With vdW-DF2, we obtain for Ba3InS4Cl (space group I4/mcm) a computed least direct gap of 2.69 eV. With LC-ωPBE, we obtain for hexagonal GaS (based on the r²SCAN-rVV10 crystal structure) a computed least direct gap of 7.61 eV. As measured, GaS (P63/mmc) has a smallest direct gap of 3.05 eV. Calculations on rocksalt VO (structure from r2SCAN with a Hubbard U correction) with LAK yield a computed least direct gap of 2.24 eV. With G0W0@r2SCAN, plus r2SCAN's shift by spin-orbit coupling, we obtain for ferroelectric Sn2P2S6 (with r2SCAN cell and atomic positions) a computed least direct gap of 3.32 eV. With r2SCANh, we obtain for CsInCl3 (space group I4/m) a computed least direct gap of 2.99 eV. Measurements on it find an optical gap of 2.9 eV (charge-ordered distorted double perovskite, 300 K, optical absorbance in diamond anvil cell). Calculations on BaZnF4 (space group Cmc2_1) with HSE06 yield a computed least direct gap of 7.15 eV. With r2SCAN0, we obtain for Pb5Ge3O11 (space group P3) a computed least direct gap of 4.58 eV. In the lab, Pb5Ge3O11 (P3) shows a band gap of 3.2 eV (single crystal, approximate). With HSE06+D3, we obtain for Bi2MoO6 (space group P2_1/c) (remark: D3 may have made this false) a computed least direct gap of 3.63 eV. With HSE06, we obtain for cristobalite-type BPO4 (space group I-4) a computed least direct gap of 9.65 eV. With r2SCAN0, we obtain for α-GaAsO4 a computed least direct gap of 6.89 eV. With LC-ωPBE, we obtain for sulvanite Cu3NbS4 (space group P-43m) (with r2SCAN cell and atomic positions) a computed least direct gap of 7.89 eV. Calculations on K3Cr2P3S12 (space group P21/c) with PBE0 (remark: it relaxed far from the starting structure) yield a computed least direct gap of 3.84 eV. With G0W0@HSE06, we obtain for Cs2CdGe3S8 (space group P212121) (on the r2SCAN+rVV10 structure) a computed least direct gap of 4.31 eV. As measured, it has a band gap of 3.38 eV (orthorhombic). With r2SCAN0, we obtain for beta-YF3 a computed least direct gap of 11.64 eV. Calculations on Na2CdGe2S6 (space group Cc) (with r2SCAN cell and atomic positions) with an optimally tuned hybrid with spin-orbit coupling yield a computed least direct gap of 4.25 eV. With PBE0, we obtain for Tl3VS4 (space group I-43m) a computed least direct gap of 3.62 eV. Experiment gives Tl3VS4 (I-43m) an optical gap of 1.8 eV (optical transmittance edge).